First-principles data

compound; symmetry; system; theory; remark; result; measured
Ta₂O₅; No. 59; -1.5% biaxial strain in the (100) plane; CHGNet 0.3.0+D3(BJ) (machine-learned potential); -; "energy relative to the unstrained cell 6.833 meV/atom; mean in-plane stress, positive in tension -4.942 GPa"; -
WMoSe4; P-6m2; -0.8% biaxial strain in the (0001) plane; DFT (LDA); -; volume 19.2 Å³ per atom; -
CsAu₃Se₂; No. 164; -2.25% biaxial strain in the (10-10) plane, other dimensions held; DFT-r2SCAN; without LO-TO splitting; highest zone-center phonon frequency 242 cm⁻¹; -
WMo₂VS₈; No. 44; -3.6% biaxial strain in the (010) plane; DFT (LDA); -; theoretical band gap 0.00 eV; -
In₂GeSnO₇; No. 8; -; SevenNet-0 (machine-learned potential); -; formation energy -1.61 eV per atom; -
NbP; No. 216; -; RPBE; -; theoretical band gap 0.00 eV; NbP (non-centrosymmetric tetragonal, I41md): band gap = 0 eV (metallic, no gap)
LaLuAl₂O₆; No. 51; Pmma order with 33% unlike pairs; PBE+D3(BJ); doubtful: it includes the strain energy of another functional's geometry; energy relative to the Imm2 order 5.472 meV/atom; -
Zr₃Se₂S₄; No. 2; +0.5% biaxial strain in the (001) plane; r²SCAN+D3(BJ); -; "lattice constant a 6.452 Å; lattice constant b 6.452 Å; lattice constant c 7.009 Å; density 4.314 g/cm³; mean distance to the nearest neighbour 2.591 Å; shortest distance from Se to its first shell of neighbours 2.691 Å"; -
fresnoite-type Ba₂VSi₂O₈; -; -; DFT-r2SCAN; -; net magnetic moment 0.08 μB per atom; -
hcp Cu; -; +1.2% biaxial strain in the (11-20) plane; GFN1-xTB (tight binding); -; lowest optical phonon at the zone centre (negative if imaginary) 60.77 cm⁻¹; -
WTiO₄; No. 65; +2% biaxial strain in the (010) plane; DFT-r2SCAN; doubtful; energy relative to the unstrained cell 16.52 meV/atom; -
Cs₃Bi; No. 225; at 2 GPa; DFT-r2SCAN; -; volume 44.9 Å³ per atom; -
CoNi₃Si₈; No. 47; -1% biaxial strain in the (001) plane; PET-MAD-S 1.6 (machine-learned potential); without LO-TO splitting; highest zone-center phonon frequency 443 cm⁻¹; -
CoNi₃GeSi₃; No. 6; -; MACE-MPA-0 (machine-learned potential); -; formation energy -0.47 eV per atom; -
ZrTiMo₂Si₄; No. 25; -; WC; -; theoretical band gap 0.00 eV; -
Ge₄Si₃C₃; No. 160; -; DFT-r2SCAN; -; theoretical band gap 0.00 eV; -
In2GaAlO6; R3; +2% biaxial strain in the (0001) plane; SevenNet-0 (machine-learned potential); -; volume 11.5 Å³ per atom; -
YScAl₄N₆; No. 8; -0.75% biaxial strain in the (001) plane; DFT-r2SCAN; -; mean electron effective mass 0.46 electron masses; -
Ti₃SiO₈; No. 12; -; DFT-r2SCAN; -; mean distance from the Ti site to its 6 nearest neighbours 1.957 Å; -
rock-salt VC; -; at 5 GPa; DFT (LDA); -; "density of states within about 0.2 eV of the Fermi level 0.520 states/eV per atom; mean Fermi velocity 4.948 10⁵ m/s"; -
Ti₃V₃Al₂C₄; No. 156; -; MACE-MPA-0 (machine-learned potential); -; volume 11.7 Å³ per atom; -
Al₃Ga₂P₃Sb₂; No. 160; -; SevenNet-l3i5 (machine-learned potential); without LO-TO splitting; highest zone-center phonon frequency 417 cm⁻¹; -
beta-Zn2V2O7; C2/m; +2% biaxial strain in the (010) plane; DFT-PBEsol; -; mean electron effective mass 1.30 electron masses; -
La₂LuAlO₆; No. 187; -; DFT-r2SCAN; -; volume 14.9 Å³ per atom; -